MgCu2-type ZrFe2 by DFT-r2SCAN → shear modulus G 84.6 GPa, Young's modulus 210 GPa; vs measured: shear modulus = 75.6 GPa (longitudinal and transverse sound velocities), Young's modulus = 186 GPa (polycrystal, sound velocities)
YSc2O4 in Cmcm, (001) face by DFT-r2SCAN → surface energy σ 1.39 J/m2
Rb3AuPb4 in Pmmn by r2SCAN+rVV10 → cell volume per atom 39.8 Å³ per atom
MnCoCuGe2 in Pmma by DFT-PBEsol → shear modulus G 88 GPa, Young's modulus 223 GPa
suolunite (Ca2Si2O5(OH)2·H2O) in Fdd2 by DFT-HSE06 → theoretical minimum direct band gap 7.17 eV
YSc3O in P2_1/c by DFT-r2SCAN → theoretical density 3.85 g/cc, ΔE vs. competing phases 79 meV per atom, cohesive energy of the solid 5.02 eV atom⁻¹, density of states at the Fermi energy 0.64 per eV per atom
Mn4Co5Ga in R-3m by DFT-r2SCAN (remark: the magnetic order is undecided) → net spin moment 0.00 μB/atom
LiHoGe in P-62m by DFT-r2SCAN → formation energy from the elements -0.81 eV atom⁻¹
MnCo5Al4 in R-3m by DFT-r2SCAN → shear modulus G 115 GPa, Young's modulus 288 GPa
Hg2GeSiAs4 in I-4 by HSEsol → formation energy from the elements -0.06 eV atom⁻¹
rhombohedral ferric fluoride by DFT-r2SCAN → net spin moment 0.00 μB/atom
Ti8O13 in R-3, (21-34) face by DFT-r2SCAN → surface energy σ 0.87 J/m2
Cu2MgSnS4 in I-42m by DFT-r2SCAN → bulk modulus B 71 GPa
Ni5Zn3 in Cmmm by DFT-r2SCAN → shear modulus G 68 GPa, Young's modulus 182 GPa
Mn5CrO8 in C2/m by r2SCAN+U (remark: the magnetic order is undecided) → net spin moment 0.00 μB/atom
CdZnMnTe3 in Imm2 by DFT-HSE06 → theoretical minimum direct band gap 2.18 eV, theoretical fundamental gap including spin–orbit effects 1.97 eV, theoretical density 5.29 g/cc, ΔE vs. competing phases 9 meV per atom
Zn5SeS4 in I-4m2 by DFT-HSE06 → net spin moment 0.00 μB/atom
Cs2S2 (dicesium disulfide) in Immm by AFQMC on cohesion (with the RPA's size correction) → AFQMC atomization energy per atom 3.04 eV atom⁻¹, relative correlation contribution to the cohesive energy 42 %
Mn2Be3B2 in C2/m by DFT-r2SCAN → cell volume per atom 8.0 Å³ per atom
Sc2IrIn8 in P4/mmm, (113) face by DFT-r2SCAN → surface energy σ 0.75 J/m2
Co2Ga3 in P-3m1 by DFT-r2SCAN → bulk modulus B 141 GPa
Ni3(PO4)2·8H2O in C2/m by r2SCAN+U+rVV10 → max. atomic moment 1.73 μ_B, saturation magnetization 0.00 T, energy change from FM to the most stable non-FM ordering -2 meV per magnetic atom
MnRuAs4 in P2/m by r2SCAN+DMFT at 600 K with a fixed double counting, paramagnetic → DMFT-calculated electronic gap of the paramagnet 0.0 eV, maximum root-mean-square z component of the instantaneous local moment in DMFT 2.45 μ_B
K4Pb3O8 in R-3m by DFT-r2SCAN → cell volume per atom 17.8 Å³ per atom